Calculations on Sr2InSbO6 (P21/c) with DFT (r2SCAN) yield a calculated least direct gap of 2.70 eV. Measurements on it find a band gap of 4.2 eV (powder, diffuse reflectance).
With HSE06+D3, we obtain for HI (hydrogen iodide) (Cmc21) a calculated least direct gap of 5.01 eV, a density of 3.78 g/cm³ and an energy above competing phases of 9 meV/atom. In the lab, HI (phase not stated) shows a density of 3.58 g/cm³ (corrected to 0 K).
With hybrid DFT (HSE06), we obtain for Ba4BeHgAs4 (C2/m) a calculated least direct gap of 1.23 eV.
Calculations on Cu3FeSnS5 (Cm) with hybrid DFT (HSE06) yield a calculated least direct gap of 0.71 eV.
With r²SCAN+rVV10, we obtain for NaZn4As3 (R-3m) a calculated least direct gap of 0.43 eV.
Calculations on Ba3GaS4Cl (Pnma) with hybrid DFT (HSE06) yield a calculated least direct gap of 4.19 eV.
Calculations on Ca2Ge2ICl5 (P3m1) with hybrid DFT (HSE06) yield a calculated least direct gap of 0.62 eV.
Calculations on TcCl2F2 (I-42m) with DFT (r2SCAN) yield a calculated least direct gap of 1.66 eV.
Calculations on LaNiO2 (C2/m) with r²SCAN+U yield a calculated least direct gap of 2.37 eV.
Calculations on Ce3O5F2 (R-3m) (nonmagnetic calculation) with DFT (r2SCAN) yield a calculated least direct gap of 1.86 eV.
With hybrid DFT (HSE06), we obtain for TeOBrCl3 (P1) a calculated least direct gap of 3.22 eV.
With r²SCAN+U, we obtain for NaNiBO3 (P213) a calculated least direct gap of 3.73 eV.
Calculations on Li2SiTeO6 (R3) with hybrid DFT (HSE06) yield a calculated least direct gap of 4.49 eV.
With hybrid DFT (HSE06), we obtain for YIrH6 (R-3m) a calculated least direct gap of 3.79 eV.
Calculations on Sc2GeF8 (Imm2) with hybrid DFT (HSE06) yield a calculated least direct gap of 5.81 eV.
With r²SCAN+rVV10, we obtain for half-Heusler ScPtSb (F-43m) a calculated least direct gap of 1.15 eV.
With r²SCAN+U, we obtain for Cs2MgVCl6 (P-3m1) a calculated least direct gap of 3.49 eV.
With hybrid DFT (HSE06), we obtain for KSc2F7 (Cmmm) a calculated least direct gap of 8.39 eV.
Calculations on Mg3NF3 (Pm-3m) with hybrid DFT (HSE06) yield a calculated least direct gap of 5.36 eV.
With hybrid DFT (HSE06), we obtain for Y2GeI2 (R-3m) a calculated least direct gap of 0.99 eV.
Calculations on CrSnO(BO3) (Pnma) with DFT (r2SCAN) yield a calculated least direct gap of 2.50 eV.
With hybrid DFT (HSE06), we obtain for zinc-blende indium phosphide a calculated least direct gap of 1.42 eV. In the lab, it shows a band gap of 1.34 eV (zincblende, 300 K, direct).
Calculations on CaMnBr4 (Fdd2) with r²SCAN+U yield a calculated least direct gap of 4.05 eV.
With HSEsol, we obtain for HfIBr (P21/m) a calculated least direct gap of 1.20 eV, a density of 7.14 g/cm³ and an energy above competing phases of 56 meV/atom.